Computed values

compound; symmetry; functional; computed band gap [eV]; measured
LuGaWO6; P312; HSE06; 4.38; -
ZrOSe; P3m1; HSE06; 1.40; -
Mn2SeO6; P312; r²SCAN+U; 1.17; -
NaBaAs; P63mc; DD-r²SCANH with spin-orbit coupling; 1.52; -
MnCr2CN2; P3m1; PBE; 0.00; -
BaPb2I6; R-3; HSE06; 3.68; -
InBS3; R-3c; HSE06; 1.46; -
Ag5VS4Br2; Amm2; HSE06; 1.17; -
RbKO; Pnma; DD-r²SCANH with spin-orbit coupling; 5.14; -
RbZn4As3; R-3m; HSE06; 0.64; RbZn4As3 (P4/mmm): band gap 0.58 eV (polycrystal, Arrhenius fit of intrinsic resistivity above 595 K)
wurtzite mercuric sulfide; P63mc; r2SCAN; 0.00; HgS (hexagonal, P3121): band gap 2.0 eV (300 K)
ordered PdI0.5Br1.5; C2; HSE06+D3; 1.73; -
Li3LuSb2; P-3m1; HSE06; 0.19; -
K2PdBi2; Cmmm; r²SCAN+rVV10; 0.00; -
Cu2PtCl6; C2/m; r²SCAN+rVV10; 0.59; -
Ba2MnIF5; Immm; HSE06; 5.68; -
HgF2; P4/nmm; HSE06; 2.92; -
Na2CdSiS4; Pmn21; HSE06; 3.18; -
ZrTiTaB6; P6mm; r2SCAN; 0.00; -
SbSI; Pnma; HSE06; 2.17; optical gap 1.95 eV (paraelectric, 300 K, optical absorption edge)
La3AgSnS7; P63; r²SCANh; 3.01; -
dihydrogen monoxide; I41/amd; HSE06; 7.53; H2O (ice, P63/mmc): optical gap 7.4 eV (ultraviolet absorption edge)
LuSeCl; P21/m; r2SCAN; 2.61; -
Tl2CoF4; I4/mmm; HSE06; 3.99; -
LiCa2LuO4; Fmm2; HSE06; 5.75; -
LiYbAs; Pnma; r²SCAN+rVV10; 0.00; -
calcite-type scandium orthoborate; R-3c; an optimally tuned hybrid; 7.67; -
TiRhBe4; Cmmm; r2SCAN; 0.00; -
BaSiO3; P212121; HSE06; 6.38; -
ordered Ag2Te0.5S0.5; P21; r²SCAN+rVV10; 0.10; -
Re3Rh; P63/mmc; r2SCAN; 0.00; -
Yb2NiCu; Amm2; r2SCAN; 0.00; -